First-principles data

Ba4MgPu3O12 in C2/m by r2SCAN shifted to the HSE06 gap => RI at 589 nm (along a) 2.09, index of refraction along b at a wavelength of 589 nm 2.39, refractive index n for 589 nm light polarised normal to (001) 2.41
TiC5H5Cl3 in P21/m by r2SCAN+rVV10 shifted to the HSE06 gap => n at 589 nm along the indicatrix axis 41° from the crystallographic c axis 1.92, index of refraction along b at a wavelength of 589 nm 1.92, index of refraction at 13° to the a-axis for a wavelength of 589 nm 1.94
PbCrO(BO3) in Pnma by r2SCAN+U shifted to the HSE06 gap => RI at 589 nm (along a) 2.06, index of refraction along b at a wavelength of 589 nm 2.22, RI at 589 nm (along c) 2.18
RbAuTe2 in P4/mbm by r2SCAN+rVV10 shifted to the HSE06 gap => ordinary-ray index of refraction at a wavelength of 589 nm 3.36, RI at 589 nm (along c) 6.77
K4Eu2UGe4O16 in P-1 by r2SCAN shifted to the HSE06 gap => index of refraction at 42° to the b-axis for a wavelength of 589 nm 1.68, n at 589 nm along the indicatrix axis 34° from the crystallographic c axis 1.69, index of refraction at 29° to the a-axis for a wavelength of 589 nm 1.72
Ca2RhH5 in I4mm by r2SCAN shifted to the HSE06 gap => ordinary-ray index of refraction at a wavelength of 589 nm 2.81, RI at 589 nm (along c) 2.70
Y2Ti2O7 in Cmc21 by r2SCAN shifted to the HSE06 gap => RI at 589 nm (along a) 2.15, index of refraction along b at a wavelength of 589 nm 2.18, RI at 589 nm (along c) 2.16 [measured: Y2Ti2O7 (Fd-3m): refractive index = 2.34 (quoted bulk value)]
C12H13ClN2O in Pmn21 by r2SCAN+rVV10 shifted to the HSE06 gap => RI at 589 nm (along a) 1.69, index of refraction along b at a wavelength of 589 nm 1.87, RI at 589 nm (along c) 1.73